With PET-OMat-S (machine-learned potential), we obtain for MgZnO$_{2}$ (magnesium zinc oxide) [No. 115] a volume of 12.3 Å³ per atom.
Calculations on BaAcO2I [I4mm, no. 107] with r2SCAN yield a volume of 27.4 Å³ per atom.
Calculations on Ti2HfNi [P4/mmm] with vdW-DF-cx yield a volume of 15.9 Å³ per atom.
Calculations on BaSrMgAs2 [Cmc21] (at 0.5 GPa) with MACE-MPA-0 (machine-learned potential) yield a volume of 30.3 Å³ per atom.
With HISS, we obtain for Sn$_{5}$Ge$_{2}$Si$_{3}$ [No. 160] (at 1 GPa) a volume of 26.9 Å³ per atom.
Calculations on ZrMo4VN6 [R3] with HISS yield a volume of 9.8 Å³ per atom.
With HSE06, we obtain for scrutinyite (lead dioxide) (+1% uniaxial strain along [100]) a volume of 13.5 Å³ per atom. Experimentally, unstrained PbO2 (Pbcn) has a volume of 13.49 Å³/atom (diffraction).
With MACE-MPA-0 (machine-learned potential), we obtain for Li$_{2}$AgAsS$_{4}$ [No. 121] a volume of 21.6 Å³ per atom.
With SCAN+rVV10, we obtain for B2 PdCu [Pm-3m] a volume of 13.0 Å³ per atom. As measured, it has a volume of 13.34 Å³/atom (diffraction).
Calculations on HgCd$_{4}$STe$_{4}$ [No. 160] (+0.8% biaxial strain in the (0001) plane) with HSE06 yield a volume of 33.6 Å³ per atom.
With HSE06, we obtain for the Pd-Sn compound PdSn$_{2}$ [No. 225] (-3% uniaxial strain along [001]) a volume of 22.5 Å³ per atom. When unstrained PdSn2 (I41/acd) is measured, the volume is 21.37 Å³/atom (diffraction).
Calculations on the Pd-Cu compound Pd$_{7}$Cu [No. 225] with r2SCAN+rVV10 yield a volume of 14.3 Å³ per atom.